hybrid DFT (HSE06) predicts that 4H-stannic selenide (P6₃mc) has a calculated E_gap of 1.12 eV. Experimentally, SnSe2 (P-3m1) has a band gap of 1.02 eV. revM06 predicts that GaBiO₃ (Cm) (+1% equibiaxial strain in (001)) has a calculated E_gap of 5.29 eV. hybrid DFT (HSE06) gives Pd₂TiMg (Fm3̄m) a calculated E_gap of 0.00 eV. hybrid DFT (HSE06) predicts that ordered Mg₀.₂₅Cd₀.₇₅S₀.₂₅Te₀.₇₅ (Pm) has a calculated E_gap of 1.32 eV. optB88-vdW predicts that Sn₄HfSe₉Te (P3m1) (at the lattice parameters of HfPt₄Se₉Te) has a calculated E_gap of 0.00 eV. rVV10 gives orthorhombic germanium(II) telluride (remark: doubtful: a label or description may not fit the structure that was computed) a calculated E_gap of 0.63 eV. Experimentally, GeTe (R3m) has an optical gap of 0.8 eV (crystalline, approximate absorption edge, probably Burstein-shifted above the true gap). hybrid DFT (HSE06) gives HgMn₃Te₄ (P1) (+1.5% axial strain in the [010] direction) a calculated E_gap of 1.90 eV. PBEsol+D3 gives Cu2SnTe3 (Imm2) (+1.6% biaxial strain in the (001) plane) a calculated E_gap of 0.00 eV. HSE12 gives AlTaTi₂ (Fm3̄m) a calculated E_gap of 0.00 eV. r2SCANh gives MgGaTlSe2Te2 (C2) (+1.5% shear strain between [001] and [010]) a calculated E_gap of 1.30 eV. DFT (PBEsol) predicts that hexagonal dilithium peroxide (P6₃/mmc) has a calculated E_gap of 2.14 eV. When it is measured, the optical gap is 3.0 eV (powder, 295 K, UV/Vis diffuse reflectance). vdW-DF-cx gives CsOsF₆ (caesium hexafluoroosmate(V)) (R3̄) a calculated E_gap of 1.17 eV. DFT (PBEsol) predicts that wurtzite AlN (P63mc) (-0.5% uniaxial strain along [0001]) has a calculated E_gap of 4.09 eV. In the lab, unstrained AlN (adamantine, P63mc) shows a band gap of 6.2 eV (300 K). hybrid DFT (HSE06) gives Sn₂ZrS₂Se₄ (P3̄m1) a calculated E_gap of 0.88 eV. hybrid DFT (HSE06) predicts that ordered La₃NSe₁.₅S₀.₅ (C2) has a calculated E_gap of 0.00 eV. hybrid DFT (HSE06) gives CdB₂GeO₆ (R3̄) a calculated E_gap of 5.46 eV. HISS+SOC gives Al₂Ag₂MgBa (P3̄m1) a calculated E_gap of 0.00 eV. hybrid DFT (HSE06) predicts that Ir₂ZrSSe₅ (Cm) (external pressure of 4.5 GPa) has a calculated E_gap of 0.00 eV. HSE03+SOC predicts that PdLaGe (P6₃/mmc) has a calculated E_gap of 0.00 eV. hybrid DFT (HSE06) predicts that MoZrN (P4/nmm) has a calculated E_gap of 0.00 eV. MS-B86bl predicts that α-stannous sulfide (-3.6% equibiaxial strain in (010)) has a calculated E_gap of 1.01 eV. Experiment gives unstrained SnS (orthorhombic, Pnma) a band gap of 1.08 eV (single crystal, 300 K, indirect, optical absorption). optPBE-vdW gives Cu8Ag (I4/mmm) a calculated E_gap of 0.00 eV. DD-r2SCANH gives TlPbRbBr₆ (P312) (+1.5% (112̄0) biaxial strain, out-of-plane dimension fixed) a calculated E_gap of 3.41 eV. rVV10 gives Cd2MnI5Cl (Cm) a calculated E_gap of 1.14 eV.